Calculated properties

We ran LAK on hafnium tin carbide MAX phase and found that its C33 is 264 GPa, its C44 is 104 GPa and its C66 is 94.5 GPa.
When rhombohedral perovskite praseodymium aluminate is calculated with AM05, the C33 is 386 GPa, the C44 is 124 GPa and the C66 is 107 GPa.
We ran revTPSS on tetragonal terbium tetraboride (P4/mbm, No. 127) and found that its C33 is 452 GPa, its C44 is 124 GPa and its C66 is 139 GPa.
When C15 ZrMo2 is calculated with r2SCAN+D4, the C33 is 269 GPa, the C44 is 67.4 GPa and the C66 is 67.4 GPa.
We ran r2SCAN+D4 on skutterudite iridium triarsenide and found that its C33 is 292 GPa, its C44 is 93.1 GPa and its C66 is 93.1 GPa.
When wolframite-type MgWO4 (P2/c) is calculated with LAK, the C33 is 303 GPa, the C44 is 73.7 GPa and the C66 is 38.1 GPa.
When chalcopyrite CdSnAs2 (I-42d) is calculated with PBE, the C33 is 65.9 GPa, the C44 is 31.0 GPa and the C66 is 30.3 GPa.
When tetragonal lithium tetraborate (I41cd, No. 110) is calculated with r2SCAN+rVV10, the C33 is 51.0 GPa, the C44 is 58.3 GPa and the C66 is 56.9 GPa. Experiment gives it a C33 of 54.7 GPa (single crystal, 298 K, plate resonance), a C44 of 57.3 GPa (tetragonal) and a C66 of 48.2 GPa (single crystal, 298 K, plate resonance).
When antifluorite diberyllium boride is calculated with RPBE, the C33 is 255 GPa, the C44 is 131 GPa and the C66 is 131 GPa.
We ran LAK on hcp titanium and found that its C33 is 213 GPa, its C44 is 61.4 GPa and its C66 is 52.1 GPa. Experimentally, it has a C33 of 180.7 GPa (single crystal), a C44 of 46.7 GPa (hcp, single crystal, 298 K) and a C66 of 35.2 GPa (hexagonal, single crystal, 298 K).
We ran revPBE on B2 LaAg and found that its C33 is 58.3 GPa, its C44 is 21.0 GPa and its C66 is 21.0 GPa. Measurements on LaAg (Pm-3m) find a C44 of 20.9 GPa (270 K, elastic constant measurement).
We ran PBEsol on c-boron phosphide and found that its C33 is 346 GPa, its C44 is 188 GPa and its C66 is 188 GPa. In experiments on it, the C44 is 190 GPa (single crystal, picosecond interferometry at room temperature).
When ceria (CeO2) (Fm-3m) is calculated with rVV10, the C33 is 323 GPa, the C44 is 52.1 GPa and the C66 is 52.1 GPa. Experiment gives CeO2 (Fm-3m) a C44 of 60 GPa (fluorite, single crystal, 298 K).
When γ-CuI (F-43m) is calculated with r2SCAN+D4, the C33 is 58.2 GPa, the C44 is 22.9 GPa and the C66 is 22.9 GPa. Experiment gives it a C44 of 18.2 GPa (sphalerite).
When beta-silver iodide (P63mc, No. 186) is calculated with BEEF-vdW, the C33 is 31.6 GPa, the C44 is 3.9 GPa and the C66 is 4.5 GPa. Experimentally, it has a C33 of 35.4 GPa (β, single crystal, 298 K, constant electric field), a C44 of 3.7 GPa (wurtzite, 298 K) and a C66 of 3.99 GPa (wurtzite, 298 K).
We ran HSEsol on B2 ruthenium aluminide (Pm-3m, No. 221) and found that its C33 is 375 GPa, its C44 is 136 GPa and its C66 is 136 GPa.
When orthorhombic CaZrO3 (Pnma) is calculated with PBEsol, the C33 is 262 GPa, the C44 is 81.0 GPa and the C66 is 92.4 GPa.
When α-ferric oxide is calculated with BLYP, the C33 is 246 GPa, the C44 is 52.0 GPa and the C66 is 68.5 GPa. Measurements on Fe2O3 (R-3c) find a C33 of 299.2 GPa (single crystal, 298 K, ultrasonic), a C44 of 85.3 GPa and a C66 of 93.5 GPa (hematite, single crystal).
When rhombohedral Na3Li(SO4)2·6H2O (R3c, No. 161) is calculated with vdW-DF2, the C33 is 57.4 GPa, the C44 is 14.1 GPa and the C66 is 16.6 GPa.
We ran BLYP on Bi2ZnB2O7 (Pba2) and found that its C33 is 152 GPa, its C44 is 46.4 GPa and its C66 is 43.7 GPa.
When half-Heusler ErPdBi is calculated with RPBE, the C33 is 116 GPa, the C44 is 37.3 GPa and the C66 is 37.3 GPa.
We ran LAK on cubic europium (Im-3m, No. 229) and found that its C33 is 24.4 GPa, its C44 is 19.4 GPa and its C66 is 19.4 GPa.
We ran LDA on Nb2CAs MAX phase (P63/mmc) and found that its C33 is 369 GPa, its C44 is 189 GPa and its C66 is 122 GPa.
We ran OFR2 on chalcopyrite copper gallium diselenide and found that its C33 is 97.3 GPa, its C44 is 42.6 GPa and its C66 is 43.1 GPa.